Calculated properties

Compound; Space group; Case; experiment; Functional; Remark; Result
ordered RbAg4Te1.5Se1.5; Pmm2, orthorhombic; -; -; MACE-MPA-0 (machine-learned potential); without LO-TO splitting; highest-frequency Γ mode without LO–TO splitting 141 cm⁻¹
ordered In0.5Ga0.25Al0.25N; P3m1, trigonal; at 3 GPa; -; DFT-HSE06; -; calculated energy band gap 1.58 eV
ordered Hf0.5Zr0.5O2; I-4m2, tetragonal; -; -; rev-vdW-DF2; -; volume 14.2 Å^3/atom
Eu2HgIn; Fm-3m; -; -; DFT-PBE; -; volume 30.2 Å^3/atom
lithium nickel phosphide LiNiP; P4/nmm, tetragonal; -; -; rSCAN; -; DOS near EF (about ±0.2 eV) 0.669 states/eV per atom
iron rhodium oxide Fe2RhO4; Fd-3m, cubic; -; -; PBE+U; -; a-axis lattice constant 8.686 Å
wurtzite CdTe; -; -; CdTe (wurtzite, P63mc): band gap = 1.53 eV (nanostructure, micro-photoluminescence); DFT (LDA); -; calculated energy band gap 0.68 eV
GaB3N3P; P3m1, trigonal; -; -; r2SCAN+rVV10; doubtful: it includes the strain energy of another functional's geometry; ΔHf 0.04 eV atom⁻¹
Fe6CoNi; P4/mmm; -; -; PET-OMat-S (machine-learned potential); -; wavenumber of the lowest-lying optical phonon at the Brillouin zone centre (negative if imaginary) 148.1 cm⁻¹
Mg3SeTe2; I-4m2, tetragonal; -; -; DFT-PBEsol; -; elastic Debye temperature θD 197.8 K
C15 YPt2; -; -; -; DFT-r2SCAN; -; "Poisson's ratio (Hill) 0.307; polycrystalline longitudinal sound velocity 4.404 km/s; shear sound speed (polycrystalline) 2.326 km/s; elastic Debye temperature θD 291.7 K"
ZrCu; P-6m2; -; -; DFT (LDA); -; volume 16.4 Å^3/atom
ordered MgGe0.5Si0.5O3; Cc, monoclinic; -1.2% biaxial strain in the (010) plane; -; DFT-PBEsol; -; "strain energy 2.473 meV per atom; average of the two in-plane principal stresses (tension taken as positive) -2.878 GPa"
perovskite RbFeF3; -; -; ordered moment = 4.6 μB (for Fe); LDA+U; not the ground state; largest on-site spin moment 3.683 μB
ordered Ge1.5Si1.5N4; Pm, monoclinic; -; -; DFT-r2SCAN; -; volume 11.4 Å^3/atom
AlB3N2P2; R3m; -; -; GFN1-xTB (tight binding); -; volume 10.5 Å^3/atom
erbium thallium selenide ErTlSe2; R-3m, rhombohedral; -; -; DFT-PBEsol; doubtful; "DOS near EF (about ±0.2 eV) 0.939 states/eV per atom; DOS spin polarization near EF -74.91 %"
ordered AlP0.5Sb0.5; P3m1, trigonal; -1.5% uniaxial strain along [11-20]; -; PET-OMAD-S+D3(BJ) (machine-learned potential); -; volume 23.6 Å^3/atom
lanthanum lutetium aluminum oxide La2LuAlO6; C2/m, monoclinic; -2.4% uniaxial strain along [010]; -; DFT-r2SCAN; -; "a-axis lattice constant 9.755 Å; unit-cell edge length b 5.482 Å; cell length c 5.712 Å; mass per unit volume 7.573 g/cm³; average nearest-neighbor distance ⟨dNN⟩ 2.035 Å; smallest first-neighbour distance of oxygen 1.889 Å"
Ag2PbAsI; P3m1, trigonal; +0.75% biaxial strain in the (0001) plane; -; MACE-MPA-0 (machine-learned potential); -; "strain energy 0.486 meV per atom; average of the two in-plane principal stresses (tension taken as positive) 0.349 GPa"
2H-GaAs; -; -; -; PET-OMat-S+D3(BJ) (machine-learned potential); -; wavenumber of the lowest-lying optical phonon at the Brillouin zone centre (negative if imaginary) 49.33 cm⁻¹
ordered HfS1.2Se0.8; P-3m1, trigonal; P-3m1 order with 20% unlike pairs; -; PBE+D3(BJ); -; ΔE relative to the P3m1 configuration -0.100 meV per atom
molybdenum zirconium nitride MoZrN2; P-6m2, hexagonal; -; -; r2SCAN+SOC; doubtful; average Fermi velocity 2.567 10⁵ m/s
ordered In0.5Ga0.5P0.625As0.375; Cm, monoclinic; Cm order with 58% unlike pairs; -; PET-MAD-S 1.6 (machine-learned potential); -; volume 23.9 Å^3/atom